Calculated properties

formula & space group & theory & remark & average volume per atom [A^3/atom] & lab value \\
\hline
B2 HfRu & - & vdW-DF3-opt2 & - & 16.7 & volume = 16.77 Å³/atom (diffraction) \\
C15 YIr2 & Fd-3m & HSE06+D3 & - & 17.0 & volume = 17.58 Å³/atom (diffraction) \\
alpha-BaZn2As2 & Pnma & hybrid DFT (HSE06) & - & 23.3 & volume = 23.19 Å³/atom (diffraction) \\
alpha-Ti3AlC2 & - & revTPSS & - & 12.6 & - \\
D022 VNi3 & No. 139 & DFT-PBE & - & 11.2 & volume = 11.14 Å³/atom (diffraction) \\
perovskite GdMnO3 & - & rVV10 & - & 11.9 & volume = 11.59 Å³/atom (diffraction) \\
RbAuCl4 & C2/c & hybrid DFT (HSE06) & - & 32.1 & volume = 29.33 Å³/atom (diffraction) \\
orthorhombic SiS2 & No. 72 & revPBE & it relaxed far from the starting structure & 48.1 & volume = 24.96 Å³/atom (diffraction) \\
rock-salt AgCl & Fm-3m & HSEsol & - & 20.6 & volume = 21.33 Å³/atom (diffraction) \\
trigonal CsTa3O6(SeO3)2 & No. 164 & vdW-DF2 & - & 16.7 & volume = 15.47 Å³/atom (293 K, diffraction) \\
tetragonal Cd12Ge17B8O58 & No. 81 & r²SCAN+rVV10 & - & 11.0 & volume = 11.02 Å³/atom (293 K, diffraction) \\
rock-salt SrTe & - & r²SCAN-L & - & 37.2 & - \\
211 MAX phase Ti2AlC & - & DFT (r2SCAN) & - & 13.9 & - \\
tetragonal CsInCl3 & No. 87 & revPBE & - & 37.3 & - \\
alpha-PdSn2 & - & RPBE & - & 23.1 & volume = 21.37 Å³/atom (diffraction) \\
orthorhombic ZnSO4·7H2O & No. 19 & MS2 & - & 9.0 & - \\
cubic perovskite LiBaF3 & - & revPBE & - & 13.8 & - \\
Pb3BiV3O12 & Cc & hybrid DFT (HSE06) & - & 16.9 & - \\
monoclinic B4C & No. 8 & hybrid DFT (HSE06) & - & 7.2 & - \\
monoclinic Cu2SnS3 & No. 9 & DFT (r2SCAN) & - & 20.0 & volume = 20.11 Å³/atom (diffraction) \\
half-Heusler HfNiSn & F-43m & PET-OMATPES (a learned potential that was trained on r²SCAN), at its own relaxed structure and not DFT's & - & 18.6 & volume = 18.76 Å³/atom (diffraction) \\
orthorhombic RbY(TeO3)2 & No. 62 & r²SCANh & - & 18.1 & volume = 17.90 Å³/atom (298 K, diffraction) \\
rock-salt LiCl & Fm-3m & PET-MAD (a learned potential that was trained on r²SCAN), at its own relaxed structure and not DFT's & - & 16.8 & volume = 17.00 Å³/atom (diffraction) \\
diaspore (AlO(OH)) & - & DFT-PBE & - & 7.6 & volume = 7.38 Å³/atom (diffraction) \\
orthorhombic BaEu2ZnO5 & No. 62 & PBE+D3 & - & 14.5 & volume = 14.48 Å³/atom (diffraction) \\
phenakite-type Li2BeF4 & - & rVV10 & - & 10.9 & volume = 10.82 Å³/atom (diffraction) \\
monoclinic P2Se5 & No. 14 & DFT-PBE & - & 32.6 & volume = 26.97 Å³/atom (295 K, diffraction) \\
monoclinic WCl4 & No. 12 & PET-OMat (a learned potential that was trained on PBE), at its own relaxed structure and not DFT's & in space group P-1 & 29.4 & - \\
L12 CrPt3 & Pm-3m & SCAN & - & 14.4 & volume = 14.52 Å³/atom (diffraction) \\
B1 YN & - & vdW-DF-cx & - & 14.4 & volume = 14.50 Å³/atom (diffraction) \\
CsSbS2 & P21/c & MS2 & - & 33.3 & volume = 32.64 Å³/atom (diffraction) \\
TlCl & Pm-3m & BEEF-vdW & - & 31.1 & volume = 29.68 Å³/atom (diffraction) \\